Mg3GeO4 (Cm, no. 8) by DFT (LDA) => calculated minimum direct band gap 2.394 eV
β-quartz GeO2 (P6222) by MACE-MPA-0 (machine-learned potential) => mean atomic volume 16.8 Å³/atom; vs measured: GeO2 (P42/mnm): volume 9.20 Å³/atom (diffraction)
silica (Fd-3m, no. 227), +3.6% strain along [001], no Poisson relaxation by DFT-PBE => effective mass of electrons 0.95 m₀; vs measured: SiO2 (amorphous): electron mass 0.5 m_e (film, tunnelling effective mass, thermally grown thin oxide, Fowler-Nordheim tunnelling)
CaEuZn3Ge6 (Cmcm, no. 63) by PBE+U => largest atomic spin magnetic moment 6.710 Bohr magnetons